Measurements on unstrained GaAs (F-43m) find an electronic permittivity of 10.89 (300 K) and a refractive index of 3.5 (approximate).
Task: estimate the PBEsol result for GaAs in P6<sub>3</sub>mc, no. 186 (at the lattice parameters of GaP) (remark: doubtful).
Answer: mean electronic relative permittivity 11.54 and long-wavelength refractive index (mean over directions) 3.398

Q: What does PBE give for NiRu in P3m1, no. 156?
A: The formation energy is 0.14 eV/atom.

Q: What does PBE+D3(BJ) give for NbWSe4 in P-6m2 (-3.6% biaxial strain in the (0001) plane, other dimensions held)?
A: The density of states within about 0.2 eV of the Fermi level is 0.517 states/eV per atom, the energy relative to the unstrained cell is 38.70 meV/atom and the mean in-plane stress, positive in tension is -9.013 GPa.

Task: estimate the PBE result for PbSnSi<sub>6</sub> in R3m, no. 160 (at the lattice parameters of SnGeSi<sub>6</sub>).
Answer: lowest optical phonon at the zone centre (negative if imaginary) 30.19 cm⁻¹

Q: What does PET-MAD-S 1.6 (machine-learned potential) give for LaCaNaBr<sub>6</sub> in P312, no. 149 (remark: without LO-TO splitting)?
A: The highest zone-center phonon frequency is 180 cm-1.

Task: estimate the LAK result for SiGe<sub>5</sub>N<sub>8</sub> in Pm, no. 6 (remark: doubtful: it includes the strain energy of another functional's geometry).
Answer: formation energy -0.33 eV/atom

Q: What does SevenNet-l3i5 (machine-learned potential) give for Cu<sub>2</sub>Mg<sub>3</sub>O<sub>5</sub> in I4/mmm, no. 139?
A: The formation energy is -1.80 eV/atom.

When unstrained Sn3CuHf5 (P63/mcm) is measured, a = 8.51 Å (X-ray powder diffraction).
Task: estimate the PBEsol result for Sn<sub>3</sub>CuHf<sub>5</sub> in P6<sub>3</sub>/mcm, no. 193 (biaxial ε<sub>∥</sub> = +2%, (0001) plane).
Answer: lattice constant a 8.655 Å, lattice constant c 5.693 Å, density 11.80 g/cm³, mean distance to the nearest neighbour 2.808 Å, shortest distance from Sn to its first shell of neighbours 2.961 Å and longest distance from Sn to its first shell of neighbours 3.641 Å

Q: What does PET-OMAD-S (machine-learned potential) give for NbSi5C3Ge3 in P3m1?
A: The volume is 15.5 Å³/atom.

Q: What does rVV10 give for NbTaS<sub>4</sub> in P-6m2, no. 187 (biaxial ε<sub>∥</sub> = +1.6%, (0001) plane)?
A: The density of states within about 0.2 eV of the Fermi level is 0.912 states/eV per atom, the energy relative to the unstrained cell is 7.341 meV/atom and the mean in-plane stress, positive in tension is 3.504 GPa.

Task: estimate the PBEsol result for InSc<sub>4</sub>N<sub>5</sub> in C2/m, no. 12 (-1.6% uniaxial deformation along [001]).
Answer: energy relative to the unstrained cell 3.491 meV/atom and uniaxial stress, positive in tension -5.850 GPa

Q: What does PBE give for Au<sub>2</sub>In<sub>2</sub>O<sub>3</sub>S<sub>3</sub> in C2, no. 5?
A: The calculated smallest direct gap is 0.619 eV.

Task: estimate the PBE result for SrCdLi<sub>2</sub>H<sub>6</sub> in P4/mmm, no. 123.
Answer: volume 10.0 Å³/atom

Task: estimate the LDA+U result for Fe<sub>2</sub>OF<sub>3</sub> in Cmcm, no. 63 (biaxial ε<sub>∥</sub> = +0.5%, (001) plane) (remark: not the ground state).
Answer: net magnetic moment 1.50 μB/atom

Task: estimate the PBE result for quartz-type GaAsO<sub>4</sub> (biaxial ε<sub>∥</sub> = -1.5%, (11-20) plane).
Answer: mean electron effective mass 0.44 m_e

Q: What does PBE give for NbZrCaPbO<sub>6</sub> in F-43m, no. 216?
A: The volume is 13.8 Å³/atom.

Q: What does AM05 give for Al<sub>2</sub>In<sub>3</sub>BN<sub>6</sub> in Cm, no. 8?
A: The volume is 12.1 Å³/atom.

Task: estimate the PBEsol result for MoVN<sub>2</sub> in P-6m2, no. 187 (biaxial ε<sub>∥</sub> = +2%, (0001) plane).
Answer: lattice constant a 2.835 Å, lattice constant c 10.79 Å, density 7.736 g/cm³, mean distance to the nearest neighbour 2.104 Å, shortest distance from N to its first shell of neighbours 2.066 Å and longest distance from N to its first shell of neighbours 2.175 Å

Q: What does PBE+U give for Li2V3O4F4 in Pm?
A: The largest spin moment on one atom is 1.900 μB.

Q: What does PBE give for VMo in Cmmm, no. 65?
A: The calculated band gap is 0.00 eV.

Task: estimate the PBEsol result for ReNaO<sub>4</sub> in I4<sub>1</sub>/a, no. 88.
Answer: mean electron effective mass 2.95 m_e

Task: estimate the Stillinger-Weber (force field) result for HgCd<sub>2</sub>S<sub>2</sub>Se in P3m1, no. 156 (ε<sub>biax</sub> = +1.6% in the (0001) plane, all other strains zero).
Answer: energy relative to the unstrained cell 5.904 meV/atom and mean in-plane stress, positive in tension 2.216 GPa

Task: estimate the GFN1-xTB (tight binding) result for Ti<sub>3</sub>CN<sub>2</sub> in P-3m1, no. 164 (biaxial ε<sub>∥</sub> = +1%, (0001) plane).
Answer: energy relative to the unstrained cell 2.660 meV/atom and mean in-plane stress, positive in tension 4.236 GPa

Task: estimate the EAM (force field) result for FeCo2Pd in P2/m.
Answer: volume 12.4 Å³/atom